In experiments on BaFeO3 (R3m), the volume is 13.08 Å³/atom (293 K, diffraction). At the DFT-PBEsol level, cubic BaFeO3 (Pm-3m) shows a volume of 11.8 Å³/atom.
At the DFT-HSE06 level, Y₃Ni₄Zn₂ (No. 12) shows a volume of 17.3 Å³/atom.
At the DFT-PBEsol level, BaSnSb2O8 (C2/m) shows a volume of 16.3 Å³/atom.
According to PET-OMAD-S (machine-learned potential), Ni₆SiGe (No. 139) has a volume of 10.6 Å³/atom.
Experimentally, K4CdCl6 (R-3c) has a volume of 28.41 Å³/atom (diffraction). According to MACE-MPA-0 (machine-learned potential), K4CdCl6 (R-3c) has a volume of 30.4 Å³/atom.
Measurements on unstrained UAsTe (P4/nmm) find a volume of 25.36 Å³/atom (diffraction). According to MS0, UAsTe (No. 129) (+3% biaxial strain parallel to (001)) has a volume of 25.7 Å³/atom.
According to DFT-PBEsol, In₂Al₄N₃As₃ (No. 156) has a volume of 17.7 Å³/atom.
At the SevenNet-l3i5 (machine-learned potential) level, BaMn₂Ge₂ (No. 139) (+1% biaxial strain parallel to (001)) (remark: doubtful: it relaxed to a cell whose proportions differ from the given one's by over 8%) shows a volume of 21.4 Å³/atom.